{"compound": "SnSi2O6", "space_group": "#5", "system": "biaxially strained by -2.4% in the (010) plane", "method": "PBE", "V/N [Å3/atom]": 14.3}
{"compound": "h-barium metatitanate", "method": "PET-OMat-S (machine-learned potential)", "V/N [Å3/atom]": 13.6, "expt.": "volume 13.21 Å³/atom (296 K, diffraction)"}
{"compound": "Zn5Y", "space_group": "#191", "method": "PBEsol", "V/N [Å3/atom]": 16.2, "expt.": "volume 17.00 Å³/atom (diffraction)"}
{"compound": "ordered W0.5Mo0.5Te2", "space_group": "#187", "method": "rev-vdW-DF2", "V/N [Å3/atom]": 25.4}
{"compound": "TaBGe2", "space_group": "#156", "method": "LDA", "V/N [Å3/atom]": 16.3}
{"compound": "paraelectric lithium metaniobate", "system": "biaxially strained by -3% in the (0001) plane", "method": "PET-OMAD-S (machine-learned potential)", "V/N [Å3/atom]": 10.2, "expt.": "unstrained LiNbO3 (R-3c): volume 10.29 Å³/atom (diffraction)"}
{"compound": "VNaKF6", "space_group": "#216", "system": "biaxially strained by +2% in the (001) plane", "method": "MACE-MPA-0 (machine-learned potential)", "V/N [Å3/atom]": 17.4}
{"compound": "WHfCN", "space_group": "#31", "method": "LDA", "V/N [Å3/atom]": 10.8}